{"formula": "ZrMnB4", "sg": "#55", "xc": "r2SCAN", "volume [Å^3/atom]": 8.9}
{"formula": "KAlSiS4", "sg": "#82", "xc": "HSEsol", "volume [Å^3/atom]": 25.6}
{"formula": "WMoReB6", "sg": "#156", "xc": "r2SCAN", "volume [Å^3/atom]": 9.1}
{"formula": "Rb2Co2O5", "sg": "#64", "xc": "r2SCAN+U", "volume [Å^3/atom]": 19.9}
{"formula": "Gd2H4Te", "sg": "#166", "xc": "r2SCAN", "volume [Å^3/atom]": 14.3}
{"formula": "SrYCuTe3", "sg": "#63", "xc": "r2SCAN+rVV10", "volume [Å^3/atom]": 29.4}
{"formula": "Si2I2Br3", "sg": "#2", "xc": "r2SCAN+D4", "volume [Å^3/atom]": 37.9}
{"formula": "SrC2", "sg": "Pa-3", "xc": "PBE", "volume [Å^3/atom]": 19.7, "experimental value": "SrC2 (I4/mmm): volume 19.09 Å³/atom (diffraction)"}